DFT results

r²SCAN+rVV10 gives rhombohedral SrLa2P (strontium lanthanum phosphide) in R-3m a spectral extent of optical hyperbolicity of 0.00 eV and an average interband dielectric loss factor ε″ over the 800–2500 nm band of 25.
r²SCAN+rVV10 gives monoclinic Ba2SrSn2Sb4 (barium strontium tin antimonide) in C2/m an interband imaginary permittivity ε″ at 3 eV of 15 and an interband imaginary permittivity ε″ at 5 eV of 7.1.
DFT-r2SCAN predicts that tetragonal Ca2Pd3Al4Si (calcium palladium aluminum silicide) in P-4m2 has an interband imaginary permittivity ε″ at 0.5 eV of 91, an interband imaginary permittivity ε″ at 0.75 eV of 55, an interband imaginary permittivity ε″ at 1 eV of 42, an interband imaginary permittivity ε″ at 1.25 eV of 21, an interband imaginary permittivity ε″ at 1.5 eV of 15 and an interband imaginary permittivity ε″ at 2 eV of 14.
r²SCAN shifted to the HSE06 gap predicts that ErAc2ScO6 in P21/c has a zero-frequency electronic refractive index of 2.00, a high-frequency dielectric constant ε∞ of 4.00, a refractive index n (λ = 589 nm) of 2.03, a birefringence in the long-wavelength limit of 0.023, a birefringence Δn at 589 nm of 0.025 and an Abbe coefficient of 46.
r²SCAN+rVV10 predicts that monoclinic C2H4O in P21/c has a mean Bader effective charge QB of C of 0.35 e, a mean Bader effective charge QB of H of 0.08 e and a mean Bader effective charge QB of O of -1.00 e.
r²SCAN+rVV10 predicts that monoclinic BaPdNpTe3 (barium palladium neptunium telluride) in P21/m has a N(EF) of 0.33 per eV per atom.
r²SCAN+rVV10 predicts that monoclinic C2H6KNO4S2 in P21/c has a main component Vzz of the EFG tensor at K of 0.81 ×10²¹ V/m², a η of the EFG at K of 0.52, an absolute value of eQV_zz/h at the potassium nucleus of 1.18 MHz, a K NQR frequency ν_NQR (highest line) of 0.618 MHz, a main component Vzz of the EFG tensor at N of 8.48 ×10²¹ V/m² and a η of the EFG at N of 0.75.
r²SCAN+rVV10 predicts that triclinic C35H24N2O14Rh2 in P-1 has a second-order elastic constant C44 of 4.4 GPa, a second-order elastic constant C55 of 4.0 GPa, a second-order elastic constant C66 of 5.4 GPa, a second-order elastic constant C14 of -1.3 GPa, a second-order elastic constant C15 of -0.2 GPa and a second-order elastic constant C16 of -0.9 GPa.
r²SCAN+rVV10 shifted to the HSE06 gap gives orthorhombic ordered Hg0.5Zn0.5Te in Pmn21 an a-axis refractive index at 589 nm of 3.65, a RI at 589 nm (along b) of 3.58 and a refractive index along the c axis at 589 nm of 3.52.
DFT-r2SCAN gives Ag8Cr3O12I2 in P63/m an average QTAIM atomic volume of Ag of 17.8 Å³, an average QTAIM atomic volume of Cr of 7.2 Å³, an average QTAIM atomic volume of I of 32.7 Å³ and an average QTAIM atomic volume of O of 13.5 Å³.
r²SCAN+rVV10 predicts that trigonal ordered RbYSe1.5S0.5 in P3m1 has a formation energy from the elements of -2.07 eV atom⁻¹.
DFT-r2SCAN gives tetragonal KPN2 in I-42d an electron band mass of 1.30 m_e.
DFT-HSE06 predicts that beta-Sr2CrO4 has a calculated bandgap of 3.58 eV. Experimentally, Sr2CrO4 (I4/mmm) has a band gap of 0.3 eV (film, in-plane optical conductivity).
r²SCAN+U+rVV10 shifted to the HSE06 gap predicts that trigonal Rb3NaCr2Cl9 (rubidium sodium chromium chloride) in P-3m1 has an ordinary-ray index of refraction at a wavelength of 589 nm of 1.55 and a refractive index along the c axis at 589 nm of 1.39.
DFT-r2SCAN gives NaLi2PuCl6 in R3 an absolute value of the spin moment μS at the Pu site (SOC included) of 4.55 μ_B and a net μ_spin (SOC) of 4.85 μB per formula unit.
DFT-HSE06 gives orthorhombic Ra2NpS4 (radium neptunium sulfide) in Pbam a calculated direct gap Eg^dir of 2.45 eV.
r²SCAN+rVV10 predicts that hexagonal Cs6PbS4 (cesium lead sulfide) in P63mc has a formation energy from the elements of -1.21 eV atom⁻¹.
DFT-r2SCAN gives monoclinic Y-Mg-Zn compound YMg11Zn in C2/m an unscreened free-electron (Drude) plasma energy of 4.60 eV, a smallest eigenvalue of the unscreened plasma frequency tensor of 4.04 eV, a lowest volume plasmon energy Ep of 11.08 eV, a quasi-static Q_LSPR (−ε1/ε2) at 633 nm of 1.0, an αs (opaque sample) of 22 % and a luminous transmittance T_lum for a 10 nm thin film of 17 %.
r²SCAN+rVV10 gives Sr3Te2S in P-3m1 a band-gap shift per unit pressure of -66.4 meV/GPa, a calculated volume deformation potential of the band gap aV of 2.74 eV, a calculated volume deformation potential of the minimum direct band gap of 2.04 eV and a hydrostatic bulk modulus of 41.2 GPa.
DFT-r2SCAN gives Ti10CrBi4Sb in I422 an absolute value of eQV_zz/h at the bismuth nucleus of 316 MHz, a Bi NQR frequency ν_NQR (highest line) of 50.4 MHz, a main component Vzz of the EFG tensor at Sb of -3.46 ×10²¹ V/m², a η of the EFG at Sb of 0.00, an absolute value of eQV_zz/h at the antimony nucleus of 45.4 MHz and a Sb NQR frequency ν_NQR (highest line) of 13.6 MHz.
r²SCAN+U predicts that orthorhombic Ca7Cu17O24 (calcium copper oxide) in Pmm2 has a formation energy from the elements of -1.51 eV atom⁻¹.
DFT-r2SCAN gives monoclinic Li4RuO5 (lithium ruthenium oxide) in C2/c an average QTAIM atomic volume of Li of 2.9 Å³, an average QTAIM atomic volume of Ru of 10.9 Å³ and an average QTAIM atomic volume of O of 15.6 Å³.
DFT-r2SCAN gives orthorhombic Sr-Pt compound Sr7Pt3 in Pnma a rigidity modulus of 13.4 GPa, a Young's modulus E of 34.9 GPa, a Poisson's coefficient ν of 0.30, a mass density of 5.71 g/cc, a hydrostatic bulk modulus of 29.4 GPa and an A^U of 1.1.
DFT-r2SCAN predicts that rhombohedral Ba-Cu-Al compound BaCuAl2 in R3m has a Ba 5p PDOS per atom integrated over occupied states of 6.0, a DOS-weighted average of E − EF over occupied Ba 5p states of -13.90 eV, a Cu 3d PDOS per atom integrated over occupied states of 9.7, a DOS-weighted average of E − EF over occupied Cu 3d states of -3.55 eV, an Al 3p PDOS per atom integrated over occupied states of 2.7 and a DOS-weighted average of E − EF over occupied Al 3p states of -2.64 eV.